Computed values

elpasolite Cs2KYbF6; DFT (r2SCAN); V/N 21 Å³ per atom
Co9 H1 in P6_3mc, no. 186; DFT (r2SCAN); V/N 10 Å³ per atom
UTa2Nb2 in R-3m; DFT (r2SCAN); V/N 19 Å³ per atom
Hf2 Hg1 O6 Sr1 in Imm2, no. 44; r²SCAN+rVV10; V/N 13 Å³ per atom
Cu2MnFeS4 in Pmn21; DFT (r2SCAN); V/N 19 Å³ per atom
(C2H3NCl2)(C3N3Cl3)(Cl2) in P1, no. 1; r²SCAN+D4; V/N 18 Å³ per atom
Cl1 N1 Ta1 in P2_1/m, no. 11; r²SCAN+rVV10; V/N 17 Å³ per atom
Cs1 S6 Ta1 U1 in Cmme, no. 67; DFT (r2SCAN); V/N 38 Å³ per atom
Cl1 Te2 Tl5 in I4/mcm, no. 140; r²SCAN+rVV10; V/N 32 Å³ per atom
FeOCl·4H2O in P4/m; r²SCAN+rVV10; V/N 10 Å³ per atom
Hg1 I4 K2 in Fd-3m, no. 227; r²SCAN+rVV10; V/N 45 Å³ per atom [experiment: Hg1 I4 K2 (P31c): volume = 63.02 Å³/atom (diffraction)]
Be1 Hg2 Pt6 in P-3m1, no. 164; DFT (r2SCAN); V/N 16 Å³ per atom
C2 Li1 Ti3 in P6_3/mmc, no. 194, spin-unpolarized; DFT (r2SCAN); V/N 14 Å³ per atom
Hf1 Ni2 Te2 in P2_1/m, no. 11; DFT (r2SCAN); V/N 22 Å³ per atom
bismuth tellurium chloride (BiTeCl) in P6_3mc, no. 186; DFT (PBE); V/N 37 Å³ per atom
cadmium germanium nitride (CdGeN2) in I-42d, no. 122; DFT (r2SCAN); V/N 13 Å³ per atom
F9 Mn2 Rb3 in C2, no. 5; r²SCAN+U+rVV10; V/N 16 Å³ per atom
In1 Pr1 Rh1 in P-62m, no. 189, spin-unpolarized; DFT (PBE); V/N 23 Å³ per atom
TlCdCl3 in Pnma; r²SCANh; V/N 27 Å³ per atom [experiment: volume = 26.44 Å³/atom (diffraction)]
Cl2 H3 N1 S4 in P-1, no. 2; r²SCAN+D4; V/N 18 Å³ per atom
Bi2 La1 Na3 in P-3m1, no. 164; r²SCAN+rVV10; V/N 29 Å³ per atom
Br2 P4 S3 in Cm, no. 8; r²SCAN+D4; V/N 31 Å³ per atom
Th2Si in I4/mcm; DFT (r2SCAN); V/N 27 Å³ per atom
Sr4CrOsTc2O12 in Cm; DFT (r2SCAN); V/N 13 Å³ per atom